{"compound": "SrMg5Sb4", "space_group": "P-3m1", "method": "WC", "theoretical Eg^dir [eV]": 1.203}
{"compound": "stannite Cu2ZnGeS4", "system": "ε_[001] = +1.6%, uniaxial", "method": "DFT-PBEsol", "remark": "without LO-TO splitting", "highest optical phonon frequency at Γ [cm⁻¹]": 367}
{"compound": "1T-TaSe2", "space_group": "P-3m1", "system": "ε_[11-20] = -1.6%, uniaxial", "method": "rVV10", "lowest zone-center optical phonon frequency (negative if imaginary) [cm⁻¹]": 139.4}
{"compound": "HfRuRhGa", "space_group": "F-43m", "method": "TPSS", "near-Fermi-level density of states (DOS, window half-width ≈ 0.2 eV) [states/eV per atom]": 0.093}
{"compound": "CoGe2", "space_group": "C2/m", "method": "mBEEF", "remark": "doubtful: it includes the strain energy of another functional's geometry", "structural energy difference relative to the I4/mcm form [meV per atom]": -0.53}
{"compound": "Ni3Sn4", "space_group": "C2/m", "system": "at 5 GPa", "method": "TPSS", "near-Fermi-level density of states (DOS, window half-width ≈ 0.2 eV) [states/eV per atom]": 0.385}
{"compound": "Kr", "space_group": "P63/mmc", "system": "at p = 3 GPa", "method": "DFT (LDA)", "lowest zone-center optical phonon frequency (negative if imaginary) [cm⁻¹]": 49.85}
{"compound": "AgCuSn4", "space_group": "P4/mmm", "method": "hybrid DFT (HSE06)", "remark": "without LO-TO splitting", "highest optical phonon frequency at Γ [cm⁻¹]": 143}
{"compound": "alpha-cristobalite SiO2", "space_group": "P41212", "method": "PET-OMAD-S (machine-learned potential)", "compression modulus [GPa]": 12, "experiment": "bulk modulus = 11.5 GPa (α-cristobalite (cristobalite I))"}
{"compound": "LaPt3B", "space_group": "Pm-3m", "method": "WC", "near-Fermi-level density of states (DOS, window half-width ≈ 0.2 eV) [states/eV per atom]": 0.760}
{"compound": "Ga5SbAs4", "space_group": "I-4", "method": "HISS", "transverse wave speed cT in a polycrystalline solid [km/s]": 3.025, "Debye temperature derived from elastic moduli [K]": 348.0}
{"compound": "WC-type ZrTe", "system": "ε_[11-20] = -0.75%, uniaxial", "method": "OFR2", "atomic volume [Å³/atom]": 23.6, "experiment": "unstrained ZrTe (P-6m2): volume = 23.68 Å³/atom (diffraction)"}
{"compound": "Li2Sr2PAs", "space_group": "P-6m2", "method": "hybrid DFT (HSE06)", "theoretical energy band gap [eV]": 1.97}
{"compound": "GdIr3Pt2", "space_group": "Cmmm", "method": "PBEsol+U", "total magnetic moment per atom [μB/atom]": 1.16}
{"compound": "CaMoSe4", "space_group": "I41/a", "method": "hybrid DFT (HSE06)", "theoretical Eg^dir [eV]": 0.779}
{"compound": "RbNaMgO2", "space_group": "C2/c", "system": "at p = 10 GPa", "method": "MACE-MPA-0 (machine-learned potential)", "atomic volume [Å³/atom]": 14.4}
{"compound": "Au3In4", "space_group": "Cmmm", "method": "DFT-PBEsol", "atomic volume [Å³/atom]": 22.3}
{"compound": "BeMgZn2S4", "space_group": "P-42m", "method": "DFT (LDA)", "compression modulus [GPa]": 82}
{"compound": "wolframite NiWO4", "system": "+2% biaxial (001) strain at constant perpendicular cell length", "method": "DFT-PBEsol", "remark": "not the ground state", "total magnetic moment per atom [μB/atom]": 0.33}
{"compound": "CsRbLiInH6", "space_group": "P3m1", "system": "+1.6% biaxial (0001) strain at constant perpendicular cell length", "method": "hybrid DFT (HSE06)", "theoretical Eg^dir [eV]": 2.657}
{"compound": "Nb", "space_group": "Fddd", "method": "vdW-DF-cx", "near-Fermi-level density of states (DOS, window half-width ≈ 0.2 eV) [states/eV per atom]": 1.118, "mean carrier speed at the Fermi energy [10⁵ m/s]": 5.656}
{"compound": "LaTiAs2", "space_group": "R-3m", "method": "optB88-vdW", "atomic volume [Å³/atom]": 22.8}
{"compound": "Pt4Pd6LiZn", "space_group": "I4/mmm", "method": "DFT (LDA)", "near-Fermi-level density of states (DOS, window half-width ≈ 0.4 eV) [states/eV per atom]": 1.154}
{"compound": "HgZn3S4", "space_group": "R3m", "method": "PET-MAD-S 1.6+D3(BJ) (machine-learned potential)", "heat of formation [eV atom⁻¹]": -0.83}